Zr15WO9N16 (space group R3), (01-12)-oriented surface by DFT-PBEsol (remark: may be polar) => surface energy γ 1.96 J/m2
Na5WSbSe8 (space group Fdd2) by r2SCAN+rVV10 => ΔHf -0.81 eV atom⁻¹
Y2GaVO6 (space group P21/c) by DFT-r2SCAN => bulk modulus B0 201 GPa
beryllium silicon nitride (space group P212121) by DFT-HSE06 => cell volume per atom 8.6 Å³ per atom [expt.: BeSiN2 (Pna21): volume 8.36 Å³/atom (diffraction)]
IrIn31Sb32 (space group C2) by r2SCAN+rVV10 => highest magnetic moment on any atom 0.46 Bohr magnetons, saturation magnetization 0.00 T, abs(P(EF)) 0.00 %, energy by which FM order is favored over the best competing order -21 meV per magnetic atom
Dy11Y5O24 (space group P1) by DFT-r2SCAN => G 67 GPa, elastic modulus (E) 176 GPa
Hf2AuB3 (space group Cmcm) by DFT-r2SCAN => calculated energy gap 0.00 eV
SrLa5Al8Th2O24 (space group P-4m2), (110)-oriented surface by DFT-r2SCAN => surface energy γ 1.46 J/m2
Mo5P6 (space group P-6m2) by DFT-r2SCAN => bulk modulus B0 207 GPa
HgBe3Te4 (space group I-42m) by DFT-r2SCAN => G 31 GPa, elastic modulus (E) 79 GPa
Cs5Mo4AsO16 (space group P1) by DFT-r2SCAN => cell volume per atom 21.9 Å³ per atom
KBa3Si5B7O24 (space group P3) by DFT-HSE06 => calculated energy gap 5.79 eV